First-principles data

With revTPSS, we obtain for Mn substituting for Ir in B2 IrAl (Pm-3m) (1 in 16) (remark: doubtful: it includes the strain energy of another functional's geometry) a ΔE$_{sub}$ of 0.69 eV.
With MACE-MPA-0 (machine-learned potential), we obtain for FeB$_2$ (iron boride) (P6$_3$/mmc) a cell volume per atom of 7.4 Å^3/atom. Experiment gives FeB2 (P6/mmm) a volume of 8.12 Å³/atom (diffraction).
Calculations on silver substituting for copper in Mg$_4$AuCu intermetallic (I422) (1 in 4) with DFT (r2SCAN) yield a ΔE$_{sub}$ of -0.08 eV.
Calculations on NiV$_2$O$_6$ (nickel vanadium oxide) (Amm2) with PBEsol+U (remark: doubtful) yield a m$_e$* of 2.08 m0.